DFT results

According to hybrid DFT (HSE06), SrPbF6 (strontium hexafluoroplumbate(IV)) in R-3, rhombohedral has a computed minimum direct energy gap of 6.115 eV.

According to LC-ωPBE, In6NP2As3 in P3m1 (-2% biaxial strain in the (0001) plane) has a computed minimum direct energy gap of 3.771 eV, a strain energy per atom of 10.15 meV/atom and a mean biaxial stress (tension positive) of -3.499 GPa.

According to DFT (r2SCAN), ZrSnO4 in Cmmm, orthorhombic has a computed minimum direct energy gap of 2.810 eV.

According to hybrid DFT (HSE06), In2TeMoO8 in Cmmm, orthorhombic has a computed minimum direct energy gap of 1.518 eV and a hole conductivity effective mass (directional harmonic mean) of 0.605 m₀.

At the HISS level, InAl3P4 in Pmm2, orthorhombic (using the InAl3As4 cell parameters) shows a computed minimum direct energy gap of 2.645 eV.

At the DSH level, BeZnTe2 in P-4m2, tetragonal (+1.5% uniaxial deformation along [001]) shows a computed minimum direct energy gap of 3.035 eV.

Measurements on unstrained CuSbS2 (Pnma) find a smallest direct gap of 1.45 eV (powder, diffuse reflectance). At the hybrid DFT (HSE06) level, chalcostibite copper antimony disulphide (+2.4% uniaxial deformation along [100]) shows a computed minimum direct energy gap of 1.691 eV, a strain energy per atom of 3.247 meV/atom and an axial stress under uniaxial loading (tensile positive) of 2.031 GPa.

According to DFT (PBEsol), BaCO3 (barium carbonate) in Ama2, orthorhombic has a computed minimum direct energy gap of 4.350 eV.